| Compound | Symmetry | System | Method | Remark | Result | measured |
|---|---|---|---|---|---|---|
| Pb3SnS4 | C2/m | - | PET-MAD-S 1.6 (machine-learned potential) | - | average volume per atom 26.3 Å3/atom | - |
| Zr2N | I41/amd, tetragonal | - | DFT-r2SCAN | - | average volume per atom 16.4 Å3/atom | - |
| RbLaIn2Cl6 | R3, rhombohedral | +1.6% biaxial strain in the (10-10) plane | PET-OMat-S (machine-learned potential) | - | strain energy per atom 0.575 meV per atom; average in-plane stress (σxx + σyy)/2 (tensile > 0) 0.147 GPa | - |
| rock-salt SnTe | Fm-3m | +3% uniaxial strain along [110] | PET-MAD-S 1.6 (machine-learned potential) | without LO-TO splitting | maximum zone-center phonon frequency (no LO-TO splitting) 25 cm-1 | unstrained SnTe (rock salt, Fm-3m): zone-centre TO phonon = 3.2 meV (4 K) |
| BaSeSO6 | R3, rhombohedral | -0.8% biaxial strain in the (0001) plane | HSE06+D3 | without LO-TO splitting | maximum zone-center phonon frequency (no LO-TO splitting) 1264 cm-1 | - |
| GdTeCl | P4/nmm, tetragonal | - | DFT-r2SCAN | - | average volume per atom 26.1 Å3/atom | - |
| OsRuSe4 | P21/c | - | PET-OMAD-S (machine-learned potential) | - | B0 153 GPa | - |
| V3IrGeSi3 | R3, rhombohedral | - | DFT-HSE06 | - | density of states within about 0.2 eV of the Fermi energy 0.223 states/eV per atom | - |
| PtCu | P4mm, tetragonal | - | DFT-PBEsol | - | density of states within about 0.2 eV of the Fermi energy 0.890 states/eV per atom; direction-averaged Drude plasma frequency 6.212 eV; basal-plane Drude plasma energy ħω_p 6.865 eV; c-axis unscreened plasma energy 4.637 eV; bulk resistivity × MFP, directional mean 7.295 10⁻¹⁶ Ω m²; ρλ figure of merit for basal-plane transport 5.895 10⁻¹⁶ Ω m² | - |
| AuSn | Cmcm, orthorhombic | - | MACE-MPA-0 (machine-learned potential) | doubtful: it relaxed to a cell whose proportions differ from the given one's by over 8% | average volume per atom 22.8 Å3/atom | AuSn (P63/mmc): volume = 22.35 Å³/atom (diffraction) |
| SrCuIn3 | I4mm | - | PET-MAD-S 1.6 (machine-learned potential) | without LO-TO splitting | maximum zone-center phonon frequency (no LO-TO splitting) 197 cm-1 | - |
| InGaAl4P2Sb4 | Cm | - | r2SCAN+SOC | - | CBM effective mass 0.21 m0 | - |
| BiAsSe3 | R3m, rhombohedral | - | vdW-DF3-opt1 | doubtful: it includes the strain energy of another functional's geometry | formation energy per atom -0.22 eV per atom | - |
| Al4SbPBi2 | I-4 | - | DFT-PBEsol | without LO-TO splitting | maximum zone-center phonon frequency (no LO-TO splitting) 385 cm-1 | - |
| ordered Ba0.75Ca0.25 | P4/mmm, tetragonal | on the lattice of Ba3Sr | DFT-r2SCAN | doubtful: the average over energy may be far from the value at the Fermi level itself, and can even change the other way | density of states within about 0.2 eV of the Fermi energy 1.560 states/eV per atom | - |
| Cs2NaInBr2Cl4 | I4/mmm, tetragonal | - | DFT-PBEsol | - | CBM effective mass 0.38 m0 | - |